Simulation summary

crystal  space group  case  method  volume [Å³/atom]  observed
omega-Ta  -  -  r²SCAN  18.5  Ta (P-421m): volume = 18.41 Å³/atom (diffraction)
In3PAs2  I-4m2  -  LDA  26.4  -
cubic GeTe  -  -  rVV10  28.3  volume = 27.16 Å³/atom (diffraction)
In2Al3P2As3  R3m  -  MACE-MPA-0 (machine-learned potential)  24.4  -
InGa3SeS3  P3m1  -1% uniaxial strain along [0001]  PBEsol+D3(BJ)  21.8  -
cubic antiperovskite Ca3SnO  -  +0.75% [001] uniaxial strain  CHGNet 0.3.0+D3(BJ) (machine-learned potential)  22.2  unstrained Ca3SnO (Pm-3m): volume = 22.59 Å³/atom (diffraction)
Pb6SeTe5  P2/m  -  PET-OMAD-S (machine-learned potential)  32.6  -
SnSi3C4  P3m1  -  PET-OMAD-S (machine-learned potential)  11.7  -
NaY2ScS4  C2/m  -  PBE  20.5  -
SiGe3O8  Immm  P = 1.5 GPa  PBEsol  9.0  -
Hf3Ti2Ga3  P6_3/mcm  -  LDA  17.1  -
PbSi3C2Ge2  Cmm2  -  PBE  17.4  -